Computed values

We ran r²SCAN+rVV10 on monoclinic Sn5O6 in P21/c, No. 14 and found that its bulk modulus B0 is 34 GPa.
We ran PBEsol on orthorhombic Bi24V2O41 in P222, No. 16 and found that its bulk modulus B0 is 55 GPa.
When TiCoGe in P-62m is calculated with r2SCAN, the bulk modulus B0 is 168 GPa.
When monoclinic Cd2HfO4 in C2/m, No. 12 is calculated with r2SCAN, the bulk modulus B0 is 90 GPa.
When delafossite AgInO2 in R-3m is calculated with r2SCAN, the bulk modulus B0 is 127 GPa.
We ran r2SCAN on NaHf3N4 in P63/mmc and found that its bulk modulus B0 is 165 GPa.
When tetragonal Ag2Au3 in P4/m, No. 83 is calculated with r²SCAN+rVV10, the bulk modulus B0 is 145 GPa.
When tetragonal Sc11Ge10 in I4/mmm, No. 139 is calculated with r2SCAN, the bulk modulus B0 is 92 GPa.
We ran r²SCAN+D4 on gray arsenic in R-3m, No. 166 and found that its bulk modulus B0 is 40 GPa. Experimentally, As (R-3m) has a bulk modulus of 41.2 GPa (single crystal, single-crystal X-ray diffraction in helium at room temperature).
We ran r2SCAN on scheelite lutetium vanadate and found that its bulk modulus B0 is 166 GPa. In experiments on LuVO4 (I41/amd), the bulk modulus is 147 GPa (powder, high-pressure X-ray diffraction in methanol-ethanol).
When orthorhombic Ba3InAs3 in Pnma, No. 62 is calculated with r²SCAN+rVV10, the bulk modulus B0 is 35 GPa.
When orthorhombic La3BiSe6 in Cmc21, No. 36 is calculated with r2SCAN, the bulk modulus B0 is 46 GPa.
We ran r2SCAN on orthorhombic ZrTi2Ge in Cmcm, No. 63 and found that its bulk modulus B0 is 126 GPa.
We ran r²SCAN+rVV10 on trigonal Zn5Te4S in P3m1, No. 156 and found that its bulk modulus B0 is 55 GPa.
We ran r2SCAN on L21 Co2MnGe and found that its bulk modulus B0 is 212 GPa.
When Pd14AlSi in P4/mmm is calculated with r2SCAN, the bulk modulus B0 is 184 GPa.
We ran r²SCAN+U on monoclinic Co2(CO3)(OH)2 in P21/c, No. 14 and found that its bulk modulus B0 is 91 GPa.
When cubic NbMnCo4 in F-43m, No. 216 is calculated with r2SCAN, the bulk modulus B0 is 185 GPa.
When orthorhombic Ti4AlC2 in Cmcm, No. 63 is calculated with r2SCAN, the bulk modulus B0 is 169 GPa.
When Ti8Al4CN3 in P-3m1 is calculated with r²SCAN+rVV10, the bulk modulus B0 is 165 GPa.
We ran r2SCAN on orthorhombic La2Rh4Zn3 in Cmce, No. 64 and found that its bulk modulus B0 is 116 GPa.
When orthorhombic CaNiIn2 in Cmcm, No. 63 is calculated with r²SCAN+rVV10, the bulk modulus B0 is 67 GPa.
When rhombohedral Ac6IrO12 in R-3, No. 148 is calculated with r2SCAN, the bulk modulus B0 is 116 GPa.
We ran r2SCAN on monoclinic GaRuO4 in P21/c, No. 14 and found that its bulk modulus B0 is 225 GPa.